Simulation summary

According to r²SCAN, Zr2TiC3 in P-3m1, no. 164 (remark: doubtful) has a basal-plane Drude plasma energy ħω_p of 3.412 eV. At the GGA-PBE level, InAl2As3 in I-4m2, no. 119 shows a V/N of 25.4 Å³ per atom. At the PBE+D3(BJ) level, CdO in Fm-3m, no. 225 shows a V/N of 13.4 Å³ per atom. Measurements on it find a volume of 12.94 Å³/atom (diffraction). According to MACE-MPA-0 (machine-learned potential), MoRu2Al in Fm-3m has a formation energy per atom of -0.30 eV/atom. According to r²SCAN, zincblende SiGe in F-43m, no. 216 (-1.5% biaxial strain in the (001) plane, other dimensions held) has a hole conductivity effective mass (directional harmonic mean) of 0.166 m0, an energy relative to the unstrained structure of 6.210 meV atom⁻¹ and a mean in-plane stress σ∥ (positive = tensile) of -3.174 GPa. At the GGA-PBEsol level, CdAgSb in F-43m, no. 216 (on the lattice of MgAgSb) shows a mean density of states in a window of roughly ±0.2 eV centred on EF of 0.298 states/eV per atom and an average electron speed at the Fermi level of 9.385 10⁵ m/s. At the GGA-PBE level, SrMoS4 in I41/a, no. 88 shows a hole conductivity effective mass (directional harmonic mean) of 1.335 m0. At the GGA-PBEsol level, zincblende CdTe (+1% biaxial strain in the (001) plane) shows an isotropic Poisson ratio (VRH) of 0.344, a polycrystalline longitudinal sound velocity of 3.209 km/s, an aggregate shear-wave velocity VS of 1.566 km/s and a Debye temperature ΘD from the average sound velocity of 160.8 K. When unstrained CdTe (sphalerite, F-43m) is measured, the Debye temperature is 163 K (0 K). When unstrained CdTe (zincblende, F-43m) is measured, the Poisson's ratio is 0.41, the longitudinal speed of sound is 3.4 km/s (300 K) and the transverse speed of sound is 1.7 km/s (300 K). According to LDA, rutile-type SiO2 (at 16 GPa) has a hole conductivity effective mass (directional harmonic mean) of 1.161 m0, a shear modulus (VRH average) of 233.3 GPa, a Hill Young's modulus EH of 582.7 GPa, an elastic stiffness c11 of 526.8 GPa and an elastic stiffness c12 of 338.5 GPa. In the lab, SiO2 (stishovite (rutile structure), P42/mnm) at ambient pressure shows a C11 of 453 GPa (298 K). In the lab, SiO2 (stishovite, P42/mnm) shows a Young's modulus of 536.16 GPa (298 K, isotropic aggregate average from single-crystal elastic constants). In the lab, SiO2 (stishovite, P42/mnm) at ambient pressure shows a shear modulus of 217 GPa and a C12 of 207 GPa (Brillouin scattering). At the PET-OMAD-S (machine-learned potential) level, CsBr2F in P4/mmm, no. 123 (+2% biaxial strain in the (001) plane) shows an energy relative to the unstrained structure of 2.364 meV atom⁻¹ and a mean in-plane stress σ∥ (positive = tensile) of 0.556 GPa. At the GGA-PBEsol level, Ti2NbCN2 in I4mm, no. 107 shows a bulk modulus B0 of 297 GPa. According to r²SCAN, Pt in Fm-3m (at 20 GPa) has a mean density of states in a window of roughly ±0.2 eV centred on EF of 1.584 states/eV per atom, an average electron speed at the Fermi level of 4.789 10⁵ m/s, a Drude plasma energy ħω_p averaged over directions of 9.465 eV and an orientation-averaged ρλ product of 3.420 10⁻¹⁶ Ω m². Experiment gives Pt (fcc, Fm-3m) at ambient pressure a plasma energy of 5.15 eV (optical). At the r²SCAN level, AlB2P3 in I-4m2, no. 119 shows a V/N of 14.3 Å³ per atom. According to GGA-PBE, shandite-type Ni3Sn2S2 in R-3m, no. 166 has a V/N of 16.8 Å³ per atom. In the lab, it shows a volume of 16.25 Å³/atom (diffraction). According to r2SCAN+SOC, IrPdSi2 in P4/mmm, no. 123 has a bulk modulus B0 of 203 GPa. At the r²SCAN level, Ti3Ru2Al in P4/mmm, no. 123 shows a c-axis resistivity–mean free path product of 16.44 10⁻¹⁶ Ω m².